Simulation summary

hcp Hf (P6₃/mmc), (112̄0) surface, film thickness 8.0 Å / optB88-vdW / work function: 2.81 eV [lab value: Hf (P63/mmc): work function 3.9 eV (commercially pure, 0.2-3% Zr)]
MnP-type PtSi, (001) surface, film thickness 12.0 Å / DFT (PBE) / surface energy: 1.43 J/m²
CGeTi₂ MAX phase (P6₃/mmc) / AM05 / density of states within about 0.4 eV of the Fermi level: 0.413 states/eV per atom
LiAg (I41/amd) / PBEsol+D3 (remark: doubtful: it includes the strain energy of another functional's geometry) / formation energy: -0.12 eV per atom
Li2AuGa (F-43m), (110) surface, 4.4 Å film / DFT (PBEsol) (remark: doubtful) / work function: 3.17 eV
monoclinic Cd₁₀SSeTe₈ (Pm) / DFT (PBE) (remark: doubtful: it relaxed to a cell whose proportions differ from the given one's by over 8%) / hole mass (harmonic mean over directions): 0.130 m_e / energy of mixing from Cd5STe4 and Cd5SeTe4 in the Cm structure: -0.416 meV/atom
trigonal AsGa₃PSb (P3m1) / DFT (PBEsol) / bulk modulus: 65 GPa
KMgH3 (Pm-3m), neutral Mg vacancy, 40-atom cell, from the pure elements / DFT (r2SCAN) (remark: doubtful: it includes the strain energy of another functional's geometry) / formation energy: 6.15 eV
hexagonal diamond Si (P63/mmc), In substituting for Si, 1 in 36 / DFT (r2SCAN) / computed widest gap near the Fermi level: 0.474 eV / computed gap between filled and empty levels: 0.000 eV [lab value: undoped Si (4-layer polytype, P63/mmc): band gap 1.2 eV (optical transmission)]
hexagonal SSeTi (P6₃mc) / DFT-LDA (remark: doubtful) / density of states within about 0.2 eV of the Fermi level: 0.278 states/eV per atom
HfZrTiGeO8 (P222) / r2SCAN+rVV10 / formation energy: -3.29 eV per atom
rhombohedral C₂NbTa (R3̄m), (112̄0) surface, film thickness 6.3 Å / DFT (PBE) / work function: 4.22 eV
monoclinic MoTe₄W (Cm), nanosheet, 1 monolayer / rev-vdW-DF2 / ionization potential: 5.00 eV
pyrite PdSe₂, (010) surface, film thickness 6.3 Å / revPBE / computed band gap: 0.00 eV [lab value: bulk PdSe2 (layered pentagonal, Pbca): band gap 0.5 eV (optical transmission and reflection)]
trigonal HfMo₂S₄Te₄Ti (P3m1) / PBE+D3(BJ) / volume: 21.8 Å³ per atom
tetragonal AlCrMo (I4mm), substitutional silicon on the aluminum site, x_Si = 20% / DFT (PBEsol) / lattice constant a: 3.057 Å / lattice constant c: 8.700 Å / mean distance from the doped site to its 14 nearest neighbours: 2.782 Å / change in volume per atom: -1.728 %